Computed values

DFT-HSE06 run on Ag5Al, (10-10)-cut slab, about 9 Å thick ({11-20} on the underlying hexagonal axes), with Cu for the outermost Ag (remark: doubtful) finished: density of electronic states g(E) within roughly 0.2 eV on either side of the Fermi level = 0.207 states/eV per atom
MS-PBEl run on Co2FeSi [#221] finished: density of electronic states g(E) within roughly 0.4 eV on either side of the Fermi level = 0.470 states/eV per atom, DOS spin polarization near E_F = -33.51 %, largest atomic spin magnetic moment = 3.087 Bohr magnetons [experiment: Co2FeSi (L2_1 full Heusler, Fm-3m): ordered moment = 2.6 μB (for Fe, 300 K, XMCD at L2)]
DFT-r2SCAN run on HfTa3Mn8 [P3m1] (remark: doubtful: the cells may be in different spin or electronic states, so their differences needn't come from the stated change) finished: length of lattice vector a = 5.007 Å, c = 7.902 Å
mBJ run on ordered Hg0.125Zn0.875Se0.125Te0.875 [#6], bismuth-on-tellurium substitution (site 3 of 7), 1 in 14 (remark: doubtful) finished: total spin moment per cell = 0.334 Bohr magnetons, largest atomic spin magnetic moment = 0.121 Bohr magnetons
SevenNet-l3i5 (machine-learned potential) run on BaTiO3 [#6], germanium-on-oxygen substitution (next to 1 Ti), 1 in 18 finished: substitution energy = 8.14 eV
DFT-HSE06 run on Ag2SnS2Te [Cmc21], (100) surface, 18.4 Å film finished: calculated bandgap = 1.63 eV
DFT-PBEsol run on CoO [P63mc], (11-20) surface, 8.6 Å film (remark: not the ground state) finished: calculated bandgap = 0.00 eV
DFT-PBEsol run on NiPtBi2 (10-10) surface [#164], 11.1 Å film finished: specific surface energy = 0.79 J/m2
DFT-HSE06 run on Ca2TiGeO6 [#87] finished: mean atomic volume = 10.7 A^3/atom
HSE12 run on In4P3As [R3m], (11-20) surface, 4.2 Å film finished: ionization potential (IP) = 5.88 eV
DFT-PBEsol run on VPd2Cu, (110)-cut slab, about 8 Å thick, with Au for the outermost Cu finished: density of electronic states g(E) within roughly 0.2 eV on either side of the Fermi level = 0.877 states/eV per atom
GAM run on Ta3As [#82] finished: calculated bandgap = 0.00 eV
DFT-PBEsol run on TiTa3Mo4 [#123], hafnium-on-tantalum substitution (site 2 of 3), 1 in 12 finished: substitution energy = 0.56 eV
DFT-r2SCAN run on FeSi-type PdAl, copper-on-palladium substitution, 1 in 16 finished: length of lattice vector a = 4.857 Å, mean distance between the dopant and its 13 nearest neighbours = 2.768 Å, per-atom volume change ΔV/V_0 = -0.457 %
SevenNet-0 (machine-learned potential) run on Mg5Pd [#123] finished: modulus of rigidity (Hill average) = 13.71 GPa, VRH-averaged elastic modulus E = 37.58 GPa, elastic stiffness constant C11 = 69.48 GPa, elastic stiffness constant C12 = 40.20 GPa, elastic stiffness constant C13 = 42.26 GPa, elastic stiffness constant C33 = 52.71 GPa
DFT-r2SCAN run on Hf2Zr2S5O [#8] finished: calculated bandgap = 0.00 eV